Computed values

clinopyroxene magnesium metagermanate [C2/c] was studied in PET-MAD-S 1.6 (machine-learned potential), where its average volume per atom equals 11 Å^3/atom. When MgGeO3 (C2/c) is measured, the volume is 10.88 Å³/atom (293 K, diffraction).

Bi2InSb3Te9 [Cm] was studied in PET-OMAD-S+D3(BJ) (machine-learned potential) (remark: without LO-TO splitting), where its highest optical phonon frequency at Γ equals 157 cm⁻¹.

A thin (010)-oriented layer of HfSnO4 (approximately 7 Å in thickness, {100}-oriented in the parent tetragonal frame, sulfur in place of the outermost oxygen) was studied in HSE06@PBE, where its ionization potential (IP) equals 7.3 eV.

Within rev-vdW-DF2, the Co_In defect (next to 1 Al and 3 Te) in ordered In0.5Al0.5Se0.5Te0.5 [P3m1] (1/8 substitution) is found to have an a-axis lattice constant of 4.022 Å, a lattice constant c of 16.94 Å, a mean distance between the dopant and its 4 nearest neighbours of 2.400 Å and a relative change in volume per atom of -3.276 %.

A sheet of GeSb2Te4 was studied in DFT-PBEsol, where its ionization potential (IP) equals 4.8 eV.

ordered NiSe0.5S0.5 [P3m1] was studied in DFT-PBEsol, where its a-axis lattice constant equals 3.522 Å and its lattice constant c equals 5.122 Å.

ordered Ag2Se0.5Te0.5 [Pc] was studied in DFT (r2SCAN), where its separation of the closest pair of atoms equals 2.720 Å.

Within DFT (r2SCAN), the V_Ti× defect (site 2 of 2) in ordered Ba0.5Sr0.5TiO3 [R3m] (30-atom cell, μi = μi(pure element)) (remark: doubtful: it includes the strain energy of another functional's geometry) is found to have a formation energy E_f of 14.8 eV.

Within DFT (LDA), the (110) surface of rock-salt TiC [Fm-3m] (12.3 Å film) is found to have an electronic density of states near the Fermi level (within about 0.2 eV) of 0.374 states/eV per atom.

Within r2SCAN+D3(BJ)-ATM, the V_In× defect (site 3 of 3) in ordered In0.375Ga0.375Al0.25N [Cm] (supercell of 32 atoms) is found to have a net spin magnetic moment per cell of 3 μ_B and a largest atomic spin magnetic moment of 0.613 μ_B.

Within MACE-MPA-0 (machine-learned potential), the (110) MnFePtCo surface [P4mm] (8.2 Å thick film) is found to have a surface energy per unit area of 2.0 J/m².

the (100) TiVGeSi3 surface [C2] (8.3 Å thick film) was studied in PBE+rVV10L, where its electronic density of states near the Fermi level (within about 0.2 eV) equals 0.652 states/eV per atom.

Within r2SCAN+rVV10, the Nb_Sn defect in ilmenite-type manganese metastannate (1/8 substitution) is found to have a substitution energy E_sub of -2.1 eV.

Within DFT-PBEsol, CoCuAl [F-43m] is found to have a minimum optical phonon frequency ω_min at the Γ point (imaginary modes negative) of 215.5 cm⁻¹.

Co2Ni2PtCuAl6 [Pmm2] was studied in DFT-PBEsol, where its net magnetization equals 0.1 μB/atom.

Within r2SCAN+rVV10, the (0001) surface of SiSn [P-6m2] (7.0 Å film, hydrogen-capped) is found to have an E_vac − E_CBM of 4.1 eV.

Within DFT (LDA), the Mg_In defect (site 2 of 2) in In2GaP3 [P3m1] (1/8 substitution) is found to have a calculated largest gap near EF of 0.627 eV and a calculated occupied-unoccupied gap of 0.000 eV.

Within DFT-PBE, ordered ZnSn0.5Si0.25Ge0.25N2 [P1] is found to have a hole effective mass (harmonic mean over directions) of 0.425 m₀.

Within DFT (r2SCAN), the (101) FeCu4Al5 surface [P4/mmm] (5.7 Å thick film) (remark: doubtful) is found to have a work function of 4.3 eV.

Within DFT-PBEsol, the (110) fcc copper surface (5.0 Å thick film) is found to have a work function of 4.6 eV. Experimentally, the (110) surface of Cu (Fm-3m) has a work function of 4.48 eV (single crystal, (110) face, photoelectric yield).

Within RPBE, Hf2TeSO10 [Pmc2_1] (remark: doubtful) is found to have a hole effective mass (harmonic mean over directions) of 2.017 m₀.

Within r2SCAN+rVV10, the V_Sn× defect in PbAl2SnO6 [R3] (40-atom cell, μi = μi(pure element)) (remark: doubtful: it includes the strain energy of another functional's geometry) is found to have a formation energy E_f of 6.0 eV.

Within HSEsol, geikielite (magnesium titanate) is found to have a calculated largest gap near EF of 5.205 eV and a calculated occupied-unoccupied gap of 5.205 eV. In experiments on it, the band gap is 3.7 eV (298 K).

The (11-20) surface of TiHfCN [R3m] (7.8 Å film) was studied in DFT-PBE, where its electronic density of states near the Fermi level (within about 0.2 eV) equals 0.274 states/eV per atom.